Calculations on TiRuAgAl (space group I-4m2) with LDA yield an electronic density of states near the Fermi level (within about 0.2 eV) of 0.672 states/eV per atom and an avg. Fermi velocity vF of 3.417 10⁵ m/s.
With r2SCAN, we obtain for Ge2SiC (space group P-4m2) (-3% uniaxial strain along [001], other dimensions held) an electronic density of states near the Fermi level (within about 0.2 eV) of 0.038 states/eV per atom, a total energy per atom referenced to zero strain of 10.70 meV/atom and a uniaxial stress (tension positive) of -6.908 GPa.
Calculations on Ti3MoAl2N2 (space group P3m1) with PBEsol yield an electronic density of states near the Fermi level (within about 0.2 eV) of 0.432 states/eV per atom.
Calculations on body-centered cubic niobium (ε_biax = +0.75% in the (001) plane) with PBE yield an electronic density of states near the Fermi level (within about 0.2 eV) of 1.508 states/eV per atom, an avg. Fermi velocity vF of 5.614 10⁵ m/s, an isotropically averaged Drude plasma energy of 9.321 eV, an ab-plane unscreened plasma frequency of 9.270 eV, a c-axis unscreened plasma energy of 9.424 eV and an orientation-averaged ρλ product of 3.852 10⁻¹⁶ Ω m². In experiments on unstrained Nb (Im-3m), the plasma energy is 7.91 eV (from infrared Drude fit, optical), the plasma energy is 7.21 eV (from infrared Drude fit, optical) and the product of resistivity and mean free path is 3.72 10⁻¹⁶ Ω m² (the material constant of Mayadas et al.).
Calculations on titanium monosulfide (space group P-6m2) with GFN1-xTB (tight binding) yield an electronic density of states near the Fermi level (within about 0.2 eV) of 2.086 states/eV per atom and an avg. Fermi velocity vF of 0.604 10⁵ m/s.
With PBEsol, we obtain for omega-phase titanium (shear strain of +0.75% between the [11-20] and [0001] directions) an electronic density of states near the Fermi level (within about 0.2 eV) of 0.963 states/eV per atom, an avg. Fermi velocity vF of 2.293 10⁵ m/s, an isotropically averaged Drude plasma energy of 3.244 eV, an orientation-averaged ρλ product of 13.94 10⁻¹⁶ Ω m², a total energy per atom referenced to zero strain of 0.162 meV/atom and a shear stress τ of 0.419 GPa. As measured, unstrained Ti (P63/mmc) has a plasma energy of 2.52 eV (Drude fit by eye to infrared optical constants).
With rev-vdW-DF2, we obtain for hexagonal close-packed zinc (+1.2% uniaxial deformation along [11-20]) an electronic density of states near the Fermi level (within about 0.2 eV) of 0.204 states/eV per atom, an avg. Fermi velocity vF of 13.86 10⁵ m/s, a total energy per atom referenced to zero strain of 0.844 meV/atom and a uniaxial stress (tension positive) of 1.494 GPa.
With PBEsol, we obtain for purple plague (AuAl2) (P = 10 GPa) an electronic density of states near the Fermi level (within about 0.2 eV) of 0.293 states/eV per atom, an avg. Fermi velocity vF of 10.94 10⁵ m/s, an isotropically averaged Drude plasma energy of 7.768 eV and an orientation-averaged ρλ product of 9.745 10⁻¹⁶ Ω m².
Calculations on Mo3Ag (space group Pm-3m) with r2SCAN yield an electronic density of states near the Fermi level (within about 0.2 eV) of 0.549 states/eV per atom, an avg. Fermi velocity vF of 6.883 10⁵ m/s, a G_VRH of 92.33 GPa, a Young's modulus E in the Hill approximation of 245.0 GPa, an elastic stiffness coefficient c11 of 289.2 GPa and an elastic stiffness coefficient c12 of 208.9 GPa.
Calculations on rock salt zirconium nitride (ε_biax = -2.25% in the (001) plane) with PBE yield an electronic density of states near the Fermi level (within about 0.2 eV) of 0.325 states/eV per atom, an avg. Fermi velocity vF of 10.18 10⁵ m/s, an isotropically averaged Drude plasma energy of 8.974 eV, an ab-plane unscreened plasma frequency of 9.086 eV, a c-axis unscreened plasma energy of 8.746 eV and an orientation-averaged ρλ product of 6.516 10⁻¹⁶ Ω m². Experimentally, ZrN (Fm-3m) has a plasma energy of 8.08 eV (film, Drude-Lorentz fit to a published dielectric function).
Calculations on Heusler LiNi2Sn with LDA yield an electronic density of states near the Fermi level (within about 0.2 eV) of 0.565 states/eV per atom and an avg. Fermi velocity vF of 5.700 10⁵ m/s.
Calculations on HfNb2N3 (space group I4/mmm) with optB88-vdW yield an electronic density of states near the Fermi level (within about 0.2 eV) of 0.372 states/eV per atom.
Calculations on CoW2 (space group Fm-3m) with PBEsol yield an electronic density of states near the Fermi level (within about 0.2 eV) of 1.415 states/eV per atom, an avg. Fermi velocity vF of 3.676 10⁵ m/s, an isotropically averaged Drude plasma energy of 6.727 eV and an orientation-averaged ρλ product of 5.779 10⁻¹⁶ Ω m².
Calculations on MoSiC2 (space group P63mc) with MS2 yield an electronic density of states near the Fermi level (within about 0.2 eV) of 0.310 states/eV per atom.
Calculations on A15 Mo3Al (space group Pm-3n) (at 3 GPa) with r2SCAN yield an electronic density of states near the Fermi level (within about 0.2 eV) of 0.419 states/eV per atom.
With PW91, we obtain for NiCuAl (space group I4mm) an electronic density of states near the Fermi level (within about 0.2 eV) of 0.451 states/eV per atom and an avg. Fermi velocity vF of 6.593 10⁵ m/s.
With PBE, we obtain for ZrNb2C (space group P63/mmc) an electronic density of states near the Fermi level (within about 0.2 eV) of 1.006 states/eV per atom.
Calculations on rhombohedral nickel subsulfide with SCAN yield an electronic density of states near the Fermi level (within about 0.2 eV) of 0.379 states/eV per atom.
Calculations on rock salt lanthanum monosulfide (space group Fm-3m) (ε_biax = -2.4% in the (001) plane) with PBE yield an electronic density of states near the Fermi level (within about 0.2 eV) of 0.554 states/eV per atom, an avg. Fermi velocity vF of 7.033 10⁵ m/s, an isotropically averaged Drude plasma energy of 5.864 eV, an ab-plane unscreened plasma frequency of 5.957 eV, a c-axis unscreened plasma energy of 5.673 eV and an orientation-averaged ρλ product of 11.07 10⁻¹⁶ Ω m².
Calculations on MoSi2-type TaNi2 (+2% uniaxial deformation along [110]) with PBEsol yield an electronic density of states near the Fermi level (within about 0.2 eV) of 0.434 states/eV per atom, an avg. Fermi velocity vF of 4.196 10⁵ m/s, an isotropically averaged Drude plasma energy of 4.233 eV, an orientation-averaged ρλ product of 13.00 10⁻¹⁶ Ω m², a total energy per atom referenced to zero strain of 5.563 meV/atom and a uniaxial stress (tension positive) of 6.841 GPa.
With WC, we obtain for niobium carbide (space group P63/mmc) an electronic density of states near the Fermi level (within about 0.2 eV) of 0.479 states/eV per atom.
With optB86b-vdW, we obtain for V3Sn (space group Pm-3n) (on the lattice of V3Ge) an electronic density of states near the Fermi level (within about 0.2 eV) of 1.387 states/eV per atom and a largest single-site spin moment (m_max) of 0.000 μ_B.
With PBEsol, we obtain for Ni2C (space group I4/mcm) (at the lattice parameters of Ni2B) an electronic density of states near the Fermi level (within about 0.2 eV) of 0.534 states/eV per atom, an isotropically averaged Drude plasma energy of 3.456 eV, an ab-plane unscreened plasma frequency of 3.701 eV, a c-axis unscreened plasma energy of 2.905 eV, an orientation-averaged ρλ product of 13.68 10⁻¹⁶ Ω m² and a bulk resistivity × MFP, basal plane of 11.79 10⁻¹⁶ Ω m².
With PBEsol, we obtain for HfMoSi4 (space group P4/mmm) an electronic density of states near the Fermi level (within about 0.2 eV) of 0.275 states/eV per atom, a G_VRH of 134.3 GPa, a Young's modulus E in the Hill approximation of 321.1 GPa, an elastic stiffness coefficient c11 of 288.4 GPa, an elastic stiffness coefficient c12 of 123.8 GPa and an elastic stiffness coefficient c13 of 101.5 GPa.
With PBEsol, we obtain for face-centered cubic iridium (+3% (001) biaxial strain, out-of-plane dimension fixed) an electronic density of states near the Fermi level (within about 0.2 eV) of 0.994 states/eV per atom, an avg. Fermi velocity vF of 7.397 10⁵ m/s, an isotropically averaged Drude plasma energy of 10.15 eV, an ab-plane unscreened plasma frequency of 10.21 eV, a c-axis unscreened plasma energy of 10.03 eV and an orientation-averaged ρλ product of 3.802 10⁻¹⁶ Ω m². As measured, Ir (Fm-3m) has a product of resistivity and mean free path of 3.8 10⁻¹⁶ Ω m² (film, 295 K, by Fuchs' model, Fuchs-Sondheimer fit of resistivity against thickness).
With PBEsol+SOC, we obtain for Ti2MoRu (space group P4/mmm) an electronic density of states near the Fermi level (within about 0.2 eV) of 0.783 states/eV per atom and an avg. Fermi velocity vF of 4.850 10⁵ m/s.
Calculations on Hf2Ge (space group I4/mcm) (ε_biax = +2.4% in the (001) plane) with BLYP (remark: doubtful: the k-mesh, or the interpolation on it, may be too coarse) yield an electronic density of states near the Fermi level (within about 0.2 eV) of 0.379 states/eV per atom.
With optB88-vdW, we obtain for YNiC2 (space group Amm2) an electronic density of states near the Fermi level (within about 0.2 eV) of 0.316 states/eV per atom and an avg. Fermi velocity vF of 3.572 10⁵ m/s.
With PBE, we obtain for Ru3Ir (space group P-6m2) an electronic density of states near the Fermi level (within about 0.2 eV) of 0.754 states/eV per atom and an avg. Fermi velocity vF of 6.156 10⁵ m/s.
With LDA, we obtain for B2 NiGa (space group Pm-3m) an electronic density of states near the Fermi level (within about 0.2 eV) of 0.414 states/eV per atom and an avg. Fermi velocity vF of 7.466 10⁵ m/s.
With PBEsol, we obtain for TiTaCu2 (space group Pmmm) an electronic density of states near the Fermi level (within about 0.2 eV) of 0.939 states/eV per atom, an avg. Fermi velocity vF of 4.011 10⁵ m/s, a G_VRH of 55.73 GPa, a Young's modulus E in the Hill approximation of 150.5 GPa, an isotropically averaged Drude plasma energy of 6.174 eV and an orientation-averaged ρλ product of 6.541 10⁻¹⁶ Ω m².
Calculations on β-tin silicon (space group I41/amd) with PBE yield an electronic density of states near the Fermi level (within about 0.2 eV) of 0.352 states/eV per atom and an avg. Fermi velocity vF of 12.69 10⁵ m/s.